trigonal LiNbO₃ by r2SCANh, of the electrons alone, at long wavelengths -> birefringence 0.063, refractive index 2.153; vs experiment: size of the birefringence = 0.0919 (single crystal, at 600 nm), refractive index = 2.286 (trigonal, at 633 nm)
Mg3HgTe4 (P-43m) by HSEsol, of the electrons alone, at long wavelengths -> birefringence 0.000, refractive index 2.479
β-Sr₂SiO₄ by HSE06, of the electrons alone, at long wavelengths -> birefringence 0.025, refractive index 1.721; vs experiment: refractive index = 1.7275 (at 589 nm, least principal value, immersion)
Rb₂Zn₃O₄ (C2/c, monoclinic) by r2SCAN, of the electrons alone, at long wavelengths -> birefringence 0.040, refractive index 1.896
CaAl₂Si₆O₁₆ (P1, triclinic) by r2SCAN, of the electrons alone, at long wavelengths -> birefringence 0.012, refractive index 1.547
defect chalcopyrite HgGa2S4 (I-4) by r2SCANh, of the electrons alone, at long wavelengths -> birefringence 0.058, refractive index 2.394; vs experiment: size of the birefringence = 0.06 (defect chalcopyrite, approximate), refractive index = 2.55 (at 632.8 nm, along c, 298 K)
Mg3Hg2Se5 (C2) by r2SCANh, of the electrons alone, at long wavelengths -> birefringence 0.026, refractive index 2.381
Cs2AgNbS4 (Fddd) by HSEsol, of the electrons alone, at long wavelengths -> birefringence 0.254, refractive index 1.951
MgFeO(BO₃) warwickite by HSE06, on the structure from r2SCAN+U, of the electrons alone, at long wavelengths -> birefringence 0.083, refractive index 1.908
Cu₂ZnSiSe₃S (Cm, monoclinic) by r2SCANh, of the electrons alone, at long wavelengths -> birefringence 0.097, refractive index 2.653
Li2NiW2O8 (P-1) by HSE06, on the structure from r2SCAN+U, of the electrons alone, at long wavelengths -> birefringence 0.100, refractive index 2.045
ordered GaSe₀.₇₅S₀.₂₅ (P6₃mc, hexagonal) by r2SCAN, of the electrons alone, at long wavelengths -> birefringence 0.352, refractive index 2.557; vs experiment: GaSe0.75S0.25 (alloy, P-6m2): refractive index = 2.78 (in the basal plane, 300 K, near-normal reflectance)